First-principles data

N2 Se1 Te1 Zr4 in P6̄m2 | HISS | calculated band gap: 0.00 eV
Nb1 O4 Tl1 in Pnc2, keeping the InNbO₄ lattice | hybrid DFT (HSE06) | calculated band gap: 3.78 eV
Nb2 Pt2 Sr1 in I4/mmm | hybrid DFT (HSE06) | calculated band gap: 0.00 eV
Ge5 S1 Se1 Te3 in R3m | hybrid DFT (HSE06) | calculated band gap: 0.75 eV
Au4 Bi2 P1 Sb1 in I4̄ | hybrid DFT (HSE06) | calculated band gap: 0.00 eV
CsCl-type CdO | HSE12s | calculated band gap: 0.00 eV [measured: CdO (Fm-3m): optical gap 2.5 eV (direct)]
Mn2Co3RuSn2 in Fmmm | PBEsol+DMFT | calculated band gap: 0.00 eV
I1 O3 Rb1 in R3m, keeping the KIO₃ lattice | optPBE-vdW | calculated band gap: 2.41 eV [measured: unstrained I1 O3 Rb1 (R3m): optical gap 4.0 eV (at an unstated temperature)]
hexagonal CrSi₂ | PBE0-1/3 | calculated band gap: 2.76 eV [measured: band gap 0.4 eV (hexagonal C40, quoted from earlier experiments)]
Ga2 P1 Sb1 in P4̄m2 | LC-ωPBE | calculated band gap: 5.24 eV
BaZnGa2Al in I-4m2, -1% uniaxial strain along [001] | HSE03+SOC | calculated band gap: 0.00 eV
Ge1 O10 Si3 Sr2 in P1̄ | DFT (r2SCAN) | calculated band gap: 4.64 eV
Nb3MoSi2Ge2 in Pmm2 | WC | calculated band gap: 0.00 eV
wurtzite CdSe in P6₃mc, (101̄0) plane strained biaxially by -2% | hybrid DFT (HSE06) | calculated band gap: 1.53 eV [measured: unstrained CdSe (P63mc): band gap 1.74 eV (300 K)]
SrZrO3 in Pnma, +2% biaxial strain in the (001) plane | hybrid DFT (HSE06) | calculated band gap: 5.14 eV
Co2 P2 Y1 in I4/mmm | r2SCAN+SOC | calculated band gap: 0.00 eV
Cd2 Mg2 Te5 Zn1 in R3m | hybrid DFT (HSE06) | calculated band gap: 1.97 eV
Ba1 Mn1 N3 in Cmcm | MS-PBEl | calculated band gap: 0.00 eV
Ge3 N4 in I4̄3d | DD-RSH-CAM | calculated band gap: 4.02 eV
AsTe2 in C2/m | HSE12s | calculated band gap: 0.00 eV
Be1 Mg1 Se3 Zn1 in P3m1, [11̄00]–[0001] shear strain: +3.6% | PBEsol+D3(BJ) | calculated band gap: 1.96 eV
HfTi3Zn4 in I4/mmm | hybrid DFT (HSE06) | calculated band gap: 0.00 eV
VGeO4 in I-4, -1% uniaxial strain along [001] | hybrid DFT (HSE06) | calculated band gap: 2.73 eV
Al1 K1 O2 in C2 | hybrid DFT (HSE06) | calculated band gap: 5.03 eV